DFT results

1. Cd₂Ti (P4/nmm): HSE06 computed band-gap energy 0.0 eV
2. HfS₄Zr (P-3m1), under biaxial strain of +1.5% in the (0001) plane: LDA computed band-gap energy 0.6 eV
3. As₂SiZn (R3m): HSE12 computed band-gap energy 0.0 eV; vs measured: As2SiZn (chalcopyrite, I-42d): band gap 1.7 eV (300 K, direct)
4. Al₂Hf₂Mo₃Ta (C2), at the lattice parameters of TaNb₂Mo₃Al₂: r2SCAN+D3(BJ)-ATM computed band-gap energy 0.0 eV
5. Cu₃Mg₃S₄Te₂ (P3m1), at p = 2 GPa: HSE06 computed band-gap energy 0.0 eV
6. Mg2CoZn2Hg (C2/m), on the lattice of Mg2CoZn2Cu: HSE06 computed band-gap energy 0.0 eV
7. La2PTe (R-3m): WC computed band-gap energy 0.0 eV
8. NiPY₂ (Amm2): HSE06 computed band-gap energy 0.0 eV
9. Pb₂Si₃Sn₃ (P3m1), under biaxial strain of +1% in the (10-10) plane: LDA (VWN) computed band-gap energy 0.0 eV
10. Se₃Ti₂ (R-3c), under biaxial strain of +0.5% in the (0001) plane: HSE06 (remark: doubtful) computed band-gap energy 0.9 eV
11. AlGaNa₂S₄ (I-42m): vdW-DF-C09 computed band-gap energy 2.9 eV
12. GeHfO₈Sn₂ (P2/m): PBEsol computed band-gap energy 1.5 eV
13. 3R-MoSe₂: HSE06+D3 computed band-gap energy 1.5 eV; vs measured: MoSe2 (R3m): optical gap 1.54 eV (nanostructure, 1 layer, photoluminescence)
14. Al₃As₂Ga₅N₆ (P3m1): HSEsol computed band-gap energy 0.0 eV
15. Al₄O₁₀SiZr (Amm2): HSE06 computed band-gap energy 6.3 eV
16. Ga₂In₂SSe₂Te (Cm): LDA computed band-gap energy 0.4 eV
17. ZrNiAl-type AlPdY: r2SCAN computed band-gap energy 0.0 eV
18. NbO₇Y₃ (Cmcm): B3LYP computed band-gap energy 4.7 eV
19. BaFNaTe (P4/nmm): QSGW computed band-gap energy 4.7 eV
20. Ba₄HIN₂ (R-3m), +2.25% uniaxial strain parallel to [0001]: HSE06 computed band-gap energy 2.1 eV
21. Pb₂S₅Te₂Zn₅ (R3m): HSE06 computed band-gap energy 0.3 eV
22. BeSSe₅Zn₅ (Pm): PBEsol computed band-gap energy 1.6 eV
23. Ag₂BaLaZn₂ (P-3m1): HSE06 computed band-gap energy 0.0 eV
24. AuBa₂P (Fm-3m), under biaxial strain of -1.5% in the (111) plane: r2SCAN computed band-gap energy 0.8 eV